DFT results

Within HSE06, Pb<sub>4</sub>SnSe<sub>5</sub> (lead tin selenide) (space group R-3m) is found to have a theoretical smallest direct gap of 0.531 eV.

CaIn2PbBr6 (space group R3) (+1.5% uniaxial strain along [0001]) was studied in r2SCAN, where its theoretical smallest direct gap equals 3.447 eV.

Within HSE06, GeSi4C (space group Imm2) (on the lattice of SnSi4C) (remark: doubtful) is found to have a theoretical smallest direct gap of 0.290 eV.

Within HSE06, GaAl<sub>5</sub>P<sub>6</sub> (gallium aluminum phosphide) (space group P-4m2) (at p = 2 GPa) is found to have a theoretical smallest direct gap of 2.244 eV.

Mg<sub>2</sub>SnPbS<sub>2</sub>Se<sub>2</sub> (space group Cm) (under uniaxial strain of +1% in the [001] direction) was studied in HSE06, where its theoretical smallest direct gap equals 1.949 eV.

Within r2SCAN, magnesium germanium nitride (MgGeN<sub>2</sub>) (space group R-3m) is found to have a theoretical smallest direct gap of 3.490 eV. As measured, MgGeN2 (Pna21) has a band gap of 4.28 eV (film, optical transmittance).

HfMnCoGe (hafnium manganese cobalt germanide) (space group F-43m) was studied in B3PW91, where its theoretical smallest direct gap equals 1.708 eV.

SrLi<sub>2</sub>GeS<sub>2</sub>Se<sub>2</sub> (space group C2) (-1% isotropic strain within the (001) plane) was studied in HSE06, where its theoretical smallest direct gap equals 2.620 eV.

Within mBJ, YScIn<sub>2</sub>N<sub>4</sub> (yttrium scandium indium nitride) (space group P2/m) is found to have a theoretical smallest direct gap of 3.017 eV.

Within HSE06, lithium peroxide (LiO) (space group C2/m) is found to have a theoretical smallest direct gap of 5.096 eV. In experiments on LiO (P63/mmc), the optical gap is 3.0 eV (powder, 295 K, UV/Vis diffuse reflectance).

Within r²SCAN+D3(BJ), SrAlGaB2O7 (space group R3) (+3% biaxial strain in the (0001) plane, other dimensions held) is found to have a theoretical smallest direct gap of 4.754 eV.

cubic spinel cadmium indate (under uniaxial strain of -0.5% in the [001] direction) was studied in MGGAC, where its theoretical smallest direct gap equals 1.960 eV.

Within DD-RSH-CAM, the Cs-Be-Bi compound Cs<sub>4</sub>BeBi<sub>2</sub> (space group R-3m) is found to have a theoretical smallest direct gap of 1.817 eV.

Within mBJ, GaAl<sub>2</sub>NP<sub>2</sub> (space group P3m1) (+1% equibiaxial strain in (0001), other strain components zero) is found to have a theoretical smallest direct gap of 0.959 eV.

AsTeF (space group P63mc) was studied in r2SCAN, where its theoretical smallest direct gap equals 1.518 eV.

Within TASK, InSiTe<sub>3</sub> (space group P-31m) is found to have a theoretical smallest direct gap of 1.373 eV.